Ho-Ga compound HoGa2 (P6/mmm, no. 191) by r2SCAN -> atomic volume 20 Å³/atom [measured: volume 20.51 Å³/atom (diffraction)]
BaIn2Br4 (C2) by r2SCAN+rVV10 -> atomic volume 33 Å³/atom
Tc-Al compound TcAl2 (I4/mmm, no. 139) by r2SCAN -> atomic volume 14 Å³/atom
KNb(BO3)2 (R-3, no. 148) by r2SCAN -> atomic volume 13 Å³/atom
Y-Mg-Ga compound Y2MgGa2 (P4/mbm, no. 127) by PBE -> atomic volume 24 Å³/atom
ruthenium phosphide RuP (F-43m, no. 216) by r2SCAN -> atomic volume 17 Å³/atom
Na2Tl2OBr2 (I4/mmm) by rev-vdW-DF2 -> atomic volume 27 Å³/atom
barium cadmium arsenide BaCd2As2 (P-3m1, no. 164) by r2SCAN+rVV10 -> atomic volume 27 Å³/atom
WAsSe (C2/m, no. 12) by r2SCAN -> atomic volume 20 Å³/atom
lithium copper phosphide Li3Cu2P2 (R-3m, no. 166) by r2SCAN -> atomic volume 14 Å³/atom
Hf3AsSe3 (P63/m, no. 176) by PBEsol -> atomic volume 24 Å³/atom
Cd5(BO3)3Br (Cm, no. 8) by LDA -> atomic volume 12 Å³/atom
LaGaWO6 (P312) by r2SCAN -> atomic volume 13 Å³/atom
sodium bismuth fluoride NaBiF6 (R-3, no. 148) by r2SCAN -> atomic volume 16 Å³/atom [measured: volume 16.36 Å³/atom (diffraction)]
eta-Hf3N2 by r2SCAN -> atomic volume 14 Å³/atom
Ti2ZnN (P63/mmc) by r2SCAN -> atomic volume 13 Å³/atom
Lu-Ni-Pb compound Lu2Ni2Pb (I41/amd, no. 141) by r2SCAN+rVV10 -> atomic volume 19 Å³/atom
cesium tin oxide Cs2Sn2O3 (R3m, no. 160) by r2SCAN+rVV10 -> atomic volume 27 Å³/atom [measured: Cs2Sn2O3 (Pnma): volume 26.63 Å³/atom (diffraction)]
Ac-Cu-Al compound AcCu2Al2 (I4/mmm, no. 139) by r2SCAN -> atomic volume 20 Å³/atom
Li5Hg2Bi5 (P4/mmm) by r2SCAN+rVV10 -> atomic volume 24 Å³/atom
lutetium nickel carbide LuNiC2 (Amm2, no. 38) by r2SCAN -> atomic volume 11 Å³/atom
bismuth bromide BiBr3 (R-3c, no. 167) by HSE06+D3 -> atomic volume 32 Å³/atom [measured: BiBr3 (C2/m): volume 36.37 Å³/atom (diffraction)]
WO3 (Amm2) by r2SCAN -> atomic volume 14 Å³/atom [measured: WO3 (P21/c): volume 13.22 Å³/atom (diffraction)]
sodium barium phosphide NaBaP (P-62m, no. 189) by HSE06 -> atomic volume 28 Å³/atom [measured: volume 28.37 Å³/atom (diffraction)]